[SCAN] Pt2Pd3Ge2Sn3 (P3m1), at 2 GPa: N(E) within ~0.2 eV of E_F = 0.445 states/eV per atom
[WC] NiMn (P-6m2) (remark: not the ground state; doubtful): N(E) within ~0.2 eV of E_F = 1.500 states/eV per atom, avg. Fermi velocity v_F = 2.671 10⁵ m/s
[TPSS] Cr2PAs (Pmn21), ε_[010] = +1%, uniaxial: N(E) within ~0.2 eV of E_F = 0.847 states/eV per atom, spin polarization around the Fermi energy = 38.55 %, largest atomic spin magnetic moment = 1.037 μ_B
[LAK] FePt2Ni (P3m1): N(E) within ~0.2 eV of E_F = 0.963 states/eV per atom, avg. Fermi velocity v_F = 3.519 10⁵ m/s, spin polarization around the Fermi energy = -63.68 %, largest atomic spin magnetic moment = 3.162 μ_B
[DFT (PBEsol)] CoAl (P213): N(E) within ~0.2 eV of E_F = 0.775 states/eV per atom
[rSCAN] Ba2TaRuO6 (P4/mmm): N(E) within ~0.2 eV of E_F = 0.205 states/eV per atom, spin polarization around the Fermi energy = -78.12 %, largest atomic spin magnetic moment = 0.806 μ_B
[DFT (PBEsol)] Au (Im-3m) (remark: doubtful): N(E) within ~0.2 eV of E_F = 0.280 states/eV per atom, avg. Fermi velocity v_F = 14.22 10⁵ m/s
[DFT (PBE)] Ti2VIr3 (P3m1), at 6 GPa: N(E) within ~0.2 eV of E_F = 0.844 states/eV per atom
[r2SCAN meta-GGA] Zr2CSn MAX phase, -0.75% isotropic strain within the (0001) plane: N(E) within ~0.2 eV of E_F = 0.390 states/eV per atom, E_strain = 1.659 meV/atom, average in-plane stress (tensile positive) = -1.825 GPa
[DFT (PBEsol)] Ti5CN4 (R-3m): N(E) within ~0.2 eV of E_F = 0.379 states/eV per atom
[DFT (PBEsol)] rock-salt ZrN (Fm-3m): N(E) within ~0.2 eV of E_F = 0.325 states/eV per atom, avg. Fermi velocity v_F = 10.39 10⁵ m/s, G_VRH = 162.8 GPa, polycrystalline Young's modulus (Hill) = 406.6 GPa, C11 = 589.4 GPa, C12 = 110.2 GPa; vs lab value: shear modulus = 153 GPa (rock salt, average shear modulus), Young's modulus = 510 GPa (fcc), C11 = 471 GPa (rock salt), C12 = 88 GPa (295 K, neutron scattering)
[DFT (PBEsol)] ZrTi2N3 (P-3m1): N(E) within ~0.2 eV of E_F = 0.358 states/eV per atom